Calculated properties

KTaO3 [Pm-3m] / vdW-DF / B_0 176 GPa; vs expt.: bulk modulus 230 GPa
L12 Ni3Pt, (001) biaxial strain, ε = +2.25% / PBE / magnetic moment 0.6 μB/atom; vs expt.: unstrained Ni3Pt (Cu3Au type, Pm-3m): saturation moment per atom 0.415 μB (0 K, ordered state)
zirconium tantalum nitride (ZrTaN2) [P-3m1] / PET-OMat-S (machine-learned potential) / ΔE_f -1.2 eV atom⁻¹
rock-salt ThC [Fm-3m] / PBEsol (remark: without LO-TO splitting) / highest optical phonon frequency at Γ 222 cm-1
β-Si3N4 [P63/m], +1.6% biaxial strain in the (11-20) plane / r2SCAN+D4 / strain energy per atom 8.216 meV atom⁻¹ / avg. in-plane stress (+ = tension) 7.835 GPa
GeSn3O8 [Immm] / r2SCAN+rVV10 / CBM effective mass 0.22 m_e
MgCuPBr [P4/mmm] / PET-OMat-S (machine-learned potential) / lowest ω_opt(Γ) (< 0 if imaginary) 50.80 cm-1
CuAu-ordered Ga2PAs, (001) biaxial strain, ε = -1% / PBE (remark: without LO-TO splitting) / highest optical phonon frequency at Γ 344 cm-1
platinum nickel germanide (PtNiGe2) [P21/c], -3.6% strain applied along the [001] axis / PBEsol (remark: doubtful) / strain energy per atom 9.776 meV atom⁻¹
zirconium titanium oxide (ZrTi3O8) [P1] / LDA+U (remark: doubtful) / CBM effective mass 3.13 m_e
Cd2SeTe [R3m] / PBEsol / theoretical minimum direct band gap 0.147 eV
β-Sn3N4 [P63/m] / HSE06+D3(BJ) / theoretical E_g 1.4 eV; vs expt.: Sn3N4 (Fd-3m): band gap 1.6 eV (powder, soft X-ray absorption and emission spectroscopy)
PbSiO4 [I41md] / MACE-MPA-0 (machine-learned potential) / ΔE_f -1.7 eV atom⁻¹
ZnTe [F-43m] / PBE (remark: without LO-TO splitting) / highest optical phonon frequency at Γ 168 cm-1; vs expt.: highest zone-centre phonon 177 cm⁻¹ (zinc blende, single crystal, 300 K, off-resonance Raman)
nickel indium antimonide (Ni2InSb) [Immm] / WC / mean density of states in a window of roughly ±0.2 eV centred on E_F 0.560 states/eV per atom / mean magnitude of the group velocity on the Fermi surface 4.821 10⁵ m/s
Lu2Ge2O5 [P-3m1], at 1.5 GPa / PBE / lattice parameter a 3.390 Å / mean nearest-neighbour distance 2.264 Å / minimum distance from Ge to its nearest neighbors 2.389 Å / longest Ge–neighbour distance in the first coordination sphere 2.414 Å
2H-MoTe2 [P63/mmc], at 0.5 GPa / rev-vdW-DF2 (remark: without LO-TO splitting) / highest optical phonon frequency at Γ 286 cm-1; vs expt.: MoTe2 (P63/mmc) at ambient pressure: highest zone-centre phonon 290 cm⁻¹ (micro-Raman)
cobalt selenide (CoSe) [P63/mmc], at 2 GPa / LDA / theoretical E_g 0.0 eV
Pb2HfSnO6 [P4mm], +1% biaxial strain in the (001) plane / PBEsol / strain perpendicular to the (001) plane -0.713 %
intermetallic Zr3Mn8Zn [Cm] / PBE / lattice parameter a 8.419 Å / b-axis lattice constant 4.857 Å / unit-cell edge length c 8.143 Å / lattice parameter β (conventional cell) 90.00 deg
cadmium iron oxide (CdFeO2) [P4/mmm], lattice fixed to that of CaFeO2 / PBEsol / mean density of states in a window of roughly ±0.2 eV centred on E_F 0.529 states/eV per atom / mean magnitude of the group velocity on the Fermi surface 3.627 10⁵ m/s / spin polarisation near the Fermi level -61.23 % / maximum site-projected spin moment 2.748 Bohr magnetons
Zr2CSe [P63/mmc], lattice fixed to that of Zr2CS / LDA (VWN) / mean density of states in a window of roughly ±0.2 eV centred on E_F 0.186 states/eV per atom
scandium indium gallium nitride (ScInGaN3) [Imm2], (001) biaxial strain, ε = +2.4% / PBEsol / lowest ω_opt(Γ) (< 0 if imaginary) 121.0 cm-1 / ⟨ε_∞⟩ 7.051 / orientationally averaged refractive index in the long-wavelength limit 2.655
ZnNi2O4 spinel / WC / theoretical E_g 0.0 eV
Pb2SiGe3 [P3m1], (0001) biaxial strain, ε = +3% / PBE (remark: doubtful) / strain energy per atom 11.94 meV atom⁻¹
tin germanide (SnGe7) [Amm2] / LDA / ΔE_f 0.1 eV atom⁻¹
wurtzite BP / WC / atomic volume 12 A^3/atom; vs expt.: BP (F-43m): volume 11.77 Å³/atom (diffraction)
intermetallic YAu2Tl [Fm-3m], at 0.5 GPa / PET-OMat-S (machine-learned potential) / lowest ω_opt(Γ) (< 0 if imaginary) 58.36 cm-1
PbHgSe2 [R-3m] / PBE / ΔE_f -0.3 eV atom⁻¹
Hf2ZrNbO8 [R3m] / SevenNet-0 (machine-learned potential) / elastic modulus C44 135.0 GPa / Voigt-Reuss-Hill Poisson ratio ν_VRH 0.319 / aggregate compressional wave velocity V_P 6.556 km/s / polycrystalline transverse sound velocity 3.378 km/s / Θ_D (elastic) 507.4 K
Zn3SeTe2 [I-4m2] / PBE / elastic modulus C13 34.80 GPa / elastic modulus C33 58.77 GPa / elastic modulus C44 25.16 GPa / Voigt-Reuss-Hill Poisson ratio ν_VRH 0.308 / aggregate compressional wave velocity V_P 3.654 km/s / polycrystalline transverse sound velocity 1.924 km/s
intermetallic Fe2Pt3Ni3 [P4mm], +2% strain applied along the [001] axis / EAM (force field) / strain energy per atom 0.670 meV atom⁻¹ / stress along the uniaxial loading direction (positive for tension) 0.879 GPa